crystal  symmetry  case  method  result  measured
orthorhombic SrZrO3  Pnma  missing O atom  the study of a defect in DD-RSH-CAM (with r²SCAN's lattice and size correction)  E_C − E_D of the anion vacancy (DD-RSH-CAM) 1.28 eV; DD-RSH-CAM depth of the defect's deepest level from the nearer band edge 2.22 eV  -
tetragonal RuZn16Ge8Si7As32  P-4  -  r²SCANh  calculated bandgap 1.17 eV  -
hexagonal Hf3GaC2  P63/mmc  -  r2SCAN  formation energy -0.95 eV atom⁻¹  -
Ga2S3  I41md  -  r2SCAN  net magnetization 0.00 μB per atom  -
rhombohedral Ba2Ta15O32  R-3  -  r²SCANh  atomic volume 12.7 Å³ per atom  volume = 12.61 Å³/atom (diffraction)
trigonal Zn19S18  P3m1  neutral missing Zn atom, under zinc-rich conditions  r2SCAN  E_form -0.45 eV  -
hexagonal VRe2C2  P63/mmc  -  r2SCAN  net magnetization 0.00 μB per atom  -
monoclinic SrWO4  P21/c  -  r2SCAN  modulus of elasticity in shear 23 GPa; elastic modulus (E) 61 GPa  -